DFT results

1. orthorhombic GeSc2Se2Te2 in Pmm2, -0.75% isotropic strain within the (010) plane: PBE distance from Te to its farthest first-shell neighbor 2.976 angstrom, strain component in the direction normal to (010) 0.193 %
2. GaSe, sheet: LDA ionization energy 6.04 eV
3. hcp aluminum in P63/mmc: r²SCAN crystallographic density D_x 2.812 g/cm3, nearest-neighbor distance averaged over all atoms 2.810 angstrom, cell length a 2.810 angstrom, c-axis length 4.662 angstrom, mean bond length between the Al site and its 12 nearest neighbours 2.825 angstrom [experimental value: Al (Fm-3m): density 2.7 g/cm³ (cast)]
4. tetragonal PbTiO3 in P4mm: GW (G0W0@PBE) calculated smallest direct gap 3.798 eV
5. full-Heusler Co2MnGe, in the unit cell of MnCo2Si: PBEsol nearest-neighbor distance averaged over all atoms 2.415 angstrom, mean bond length between the Ge site and its 8 nearest neighbours 2.415 angstrom
6. rhombohedral In4Se3S in R3m, external pressure of 1 GPa: r2SCAN+D3(BJ) m_e* 0.10 m₀
7. hexagonal TiLa4CAs4 in P-6m2, external pressure of 4 GPa: PBEsol cell length a 9.117 angstrom, c-axis length 4.048 angstrom, crystallographic density D_x 5.215 g/cm3, nearest-neighbor distance averaged over all atoms 2.442 angstrom, minimum first-shell distance around La 2.461 angstrom, distance from La to its farthest first-shell neighbor 2.804 angstrom
8. SiGe in Pmm2, +3% biaxial strain in the (001) plane: LDA lowest q = 0 optical phonon frequency ν_opt (minus sign if imaginary) 74.93 cm-1
9. orthorhombic Ti2Pt in Immm: SCAN (remark: doubtful: it includes the strain energy of another functional's geometry) E_form -0.44 eV per atom
10. orthorhombic Cd3Pb3STe5 in Pmmm: r²SCAN calculated VBM–CBM gap 0.00 eV
11. tetragonal TiHf3O8 in P-4m2, external pressure of 8 GPa: PBE volume per atom 10.6 A^3/atom
12. monoclinic Mo5W3 in C2, -2.4% isotropic strain within the (001) plane: r²SCAN distance from W to its farthest first-shell neighbor 2.797 angstrom, strain component in the direction normal to (001) 2.216 %
13. MoZr2VN4 in P4mm, on the lattice of HfZr2VN4: LDA magnetic moment per atom 0.12 μ_B/atom
14. BaSrHfZrO6 in Pmmm: r²SCAN calculated smallest direct gap 3.980 eV
15. GeScGa3Te7 in P3m1: LDA (remark: doubtful: it includes the strain energy of another functional's geometry) E_form -0.38 eV per atom
16. tetragonal CdCuNiTi in P4mm: PW91 near-Fermi-level density of states (DOS, window half-width ≈ 0.2 eV) 0.473 states/eV per atom, average electron speed at the Fermi level 4.168 10⁵ m/s
17. rhombohedral BFO, -1.5% isotropic strain within the (0001) plane: RPBE (remark: not the ground state) near-Fermi-level density of states (DOS, window half-width ≈ 0.2 eV) 0.587 states/eV per atom, spin polarization around the Fermi energy -53.43 %, largest local magnetic moment (spin contribution) 3.238 Bohr magnetons [experimental value: unstrained BiFeO3 (perovskite, R3c): ordered moment 3.7 μB (for Fe, neutron diffraction)]
18. VSnS4, freestanding sheet: LDA (VWN) magnetic moment per atom 0.06 μ_B/atom
19. monoclinic AlGa3P2As2 in Cm: PBE calculated smallest direct gap 1.026 eV
20. tetragonal ZrHfC2O8 in I-4m2: PBEsol calculated VBM–CBM gap 4.26 eV
21. orthorhombic Ge2Si in Pmn21: PBE calculated VBM–CBM gap 0.51 eV
22. orthorhombic ZrHf2C3 in Cmcm, -0.8% isotropic strain within the (001) plane: PET-OMat-S (machine-learned potential) volume per atom 12.5 A^3/atom
23. monoclinic Al3GaZn2O8 in Cm, -4.5% isotropic strain within the (010) plane: LDA distance from Ga to its farthest first-shell neighbor 1.926 angstrom, strain component in the direction normal to (010) 5.409 %
24. MnP-type nickel germanide: WC near-Fermi-level density of states (DOS, window half-width ≈ 0.2 eV) 0.275 states/eV per atom
25. cubic BiFeSrBaO6 in F-43m, under uniaxial strain of -0.5% in the [110] direction: PBEsol (remark: not the ground state; doubtful) near-Fermi-level density of states (DOS, window half-width ≈ 0.2 eV) 0.096 states/eV per atom, spin polarization around the Fermi energy -75.64 %
26. monoclinic Sn3HfO8 in C2/m, +2.4% isotropic strain within the (001) plane: PBE m_e* 0.26 m₀
27. Ga5In3Se8, freestanding sheet: r2SCAN+D3(BJ) (remark: doubtful) electron affinity 3.60 eV
28. CdSe in Fm-3m: PBEsol volume per atom 22.2 A^3/atom [experimental value: CdSe (P63mc): volume 28.05 Å³/atom (diffraction)]
29. hexagonal InNi2 in P63/mmc, external pressure of 6 GPa: LDA (remark: doubtful: the average over energy may be far from the value at the Fermi level itself, and can even change the other way) near-Fermi-level density of states (DOS, window half-width ≈ 0.2 eV) 0.657 states/eV per atom
30. WMo3Te8, freestanding sheet: revPBE near-Fermi-level density of states (DOS, window half-width ≈ 0.2 eV) 0.196 states/eV per atom
31. hexagonal PbLuAsI2 in P-6m2: optB88-vdW m_e* 1.24 m₀
32. trigonal SnCdSb2 in P3m1, under uniaxial strain of +3% in the [0001] direction: PBE+rVV10L volume per atom 36.2 A^3/atom